Computed values

When orthorhombic AuTi2Zr2 [Cmmm, no. 65] is calculated with HSE06, the density of states within about 0.2 eV of the Fermi energy is 0.736 states/eV per atom.

When monoclinic C5H5ClIN [P21/m, no. 11] is calculated with HSE06+D3, the theoretical band gap is 3.1 eV.

We ran MS0 on trigonal Al5As4GaSb2 [P3m1, no. 156] (remark: doubtful: the gap is so narrow that the bands may be inverted) and found that its electron effective mass m* is 0.11 m_e.

We ran DSH on C2As2F12N2Te4 [P21/c] and found that its theoretical band gap is 3.2 eV.

When ScAlO3 [P21/m] is calculated with HSE06, the volume is 12 A^3/atom. In experiments on ScAlO3 (Pnma), the volume is 9.30 Å³/atom (293 K, diffraction).

We ran SOGGA on monoclinic BCdH5 [C2/c, no. 15] and found that its electron effective mass m* is 0.57 m_e.

We ran r2SCAN on OsRuRh8 [P2/m] (-2% biaxial strain in the (100) plane) and found that its d_max from Os to its first coordination shell is 2.696 Å and its out-of-plane strain normal to (100) is 1.166 %.

When Zn4SSe3 [Amm2] (-1% uniaxial strain along [010]) is calculated with PBEsol, the volume is 22 A^3/atom.